{"compound": "tin sulfide SnS2", "system": "nanosheet, bilayer, 0° twist, S over deeper-lying S", "method": "LDA", "VBM depth below vacuum [eV]": 6.83}
{"compound": "MgCdSi2P4", "space_group": "I-4", "method": "PBEsol", "directionally averaged hole effective mass (harmonic mean) [m_e]": 0.335}
{"compound": "molybdenum telluride MoTe2", "system": "nanosheet, 2L, θ = 180°, Te-over-hollow registry", "method": "LDA", "VBM depth below vacuum [eV]": 5.16}
{"compound": "platinum ruthenium nickel silicide PtRuNi2Si4", "space_group": "#6", "method": "r2SCAN", "remark": "doubtful: it includes the strain energy of another functional's geometry", "heat of formation [eV per atom]": -0.55}
{"compound": "ordered LiTa0.5Nb0.5NCl", "space_group": "#187", "system": "superlattice with 1/1 periodicity", "method": "PBEsol", "remark": "doubtful", "density of electronic states g(E) within roughly 0.4 eV on either side of the Fermi level [states/eV per atom]": 0.430}
{"compound": "ordered Ga0.75Al0.25As", "space_group": "#38", "method": "PBEsol", "directionally averaged hole effective mass (harmonic mean) [m_e]": 0.104}
{"compound": "ScAlN2", "space_group": "P4/mmm", "method": "PBEsol", "heat of formation [eV per atom]": -1.54}
{"compound": "VTe2", "system": "sheet, two layers, turned 180°, Te over V", "method": "LDA", "work function Φ [eV]": 5.25}
{"compound": "titanium chromium nitride TiCrN2", "space_group": "#123", "method": "TPSS", "remark": "doubtful: it includes the strain energy of another functional's geometry", "heat of formation [eV per atom]": -1.17}
{"compound": "intermetallic AuPd2", "space_group": "#164", "method": "r2SCAN", "density of electronic states g(E) within roughly 0.4 eV on either side of the Fermi level [states/eV per atom]": 0.983}
{"compound": "ordered HgTe0.25S0.25Se0.5", "space_group": "#156", "system": "superlattice with 2/2 periodicity", "method": "PBE", "remark": "doubtful: it includes the strain energy of another functional's geometry", "heat of formation [eV per atom]": -0.14}
{"compound": "scandium aluminum indium nitride Sc4AlInN6", "space_group": "#59", "system": "superlattice with 2/2 periodicity", "method": "PET-OMAD-S (machine-learned potential)", "heat of formation [eV per atom]": -1.51}
{"compound": "bismuth sulfide Bi2S3", "system": "nanosheet, bilayer, 0° twist, S over deeper-lying S", "method": "PBEsol+D3(BJ)", "electron affinity (EA) [eV]": 5.21}
{"compound": "Cd4AsPCl2", "space_group": "#6", "system": "superlattice with 2/2 periodicity", "method": "PBE", "heat of formation [eV per atom]": -0.42}
{"compound": "calcium nitride Ca2N", "space_group": "#166", "method": "PBEsol", "V/N [A^3/atom]": 23.2, "experimental value": "volume 24.02 Å³/atom (298 K, diffraction)"}
{"compound": "indium telluride InTe", "system": "nanosheet, bilayer, 180° twist, Te on top of Te", "method": "PBE+D3(BJ)", "cell parameter a [Å]": 4.289, "average nearest-neighbour interatomic distance [Å]": 2.815, "separation of the outermost nuclei along the surface normal [Å]": 15.24, "center-to-center interlayer distance [Å]": 9.638}